- RuMoTa₄C₂N₄ (space group No. 8), (001)-plane biaxial strain: +1.5%: PBEsol cell volume per atom 11.4 Å³/atom
- tin dioxide (space group No. 40): PBEsol cell volume per atom 22.3 Å³/atom [experimental value: SnO2 (P42/mnm): volume = 11.97 Å³/atom (diffraction)]
- antiferrodistortive strontium titanate, 3 GPa: MACE-MPA-0 (machine-learned potential) cell volume per atom 12.0 Å³/atom [experimental value: SrTiO3 (I4/mcm) at ambient pressure: volume = 11.84 Å³/atom (diffraction)]
- ZnBa₂O₃ (space group No. 164): r2SCAN cell volume per atom 17.0 Å³/atom [experimental value: ZnBa2O3 (C2/c): volume = 17.36 Å³/atom (diffraction)]